Na2Ni2B12O21 (space group C2/c), neutral O vacancy
functional: r2SCAN
change of the net moment by a vacancy: 0.00 μB

Ca3PdBi2 (space group Pnma, #62)
functional: r2SCAN
shear modulus: 24 GPa
Young's modulus: 60 GPa

Cs6Mn3Cl14 (space group P3, #143)
functional: r2SCAN+U+rVV10
energy of formation: -1.85 eV/atom

ilmenite-type NaBiO3
functional: r2SCAN+rVV10
density: 6.61 g/cm³
energy above competing phases: -11 meV/atom
cohesive energy: 3.77 eV/atom
experiment: density 6.5 g/cm³ (given as relative density)

tetragonal SrTiO3 (space group I4/mcm), (100) surface
functional: r2SCAN
ionization energy: 6.51 eV
experiment: SrTiO3 (cubic perovskite, Pm-3m): ionisation energy 7.5 eV ((001) face, photoelectron spectroscopy)

Y3Sc2Sb3 (space group P63/mcm), no spin
functional: r2SCAN+rVV10
volume: 25.3 Å³/atom

MgZrN2 (space group I4_1/amd, #141)
functional: LDA
density: 5.41 g/cm³
energy above competing phases: -81 meV/atom

SrCu2Ga (space group R-3m)
functional: r2SCAN
bulk modulus: 61 GPa

Zr6O (space group P222_1, #17)
functional: r2SCAN
shear modulus: 53 GPa
Young's modulus: 137 GPa

HfZrCuSi4 (space group Cmcm, #63)
functional: r2SCAN
density: 6.71 g/cm³
energy above competing phases: 7 meV/atom
cohesive energy: 5.50 eV/atom
states at Fermi level: 0.25 per eV per atom

LaMn4Si2 (space group Cmmm, #65), without spin polarization
functional: r2SCAN
density: 6.70 g/cm³
cohesive energy: 3.91 eV/atom
states at Fermi level: 0.681 per eV per atom

Zr2N (space group P4_2/mnm, #136)
functional: r2SCAN+rVV10
density: 6.78 g/cm³
energy above competing phases: -34 meV/atom
cohesive energy: 7.02 eV/atom
states at Fermi level: 0.43 per eV per atom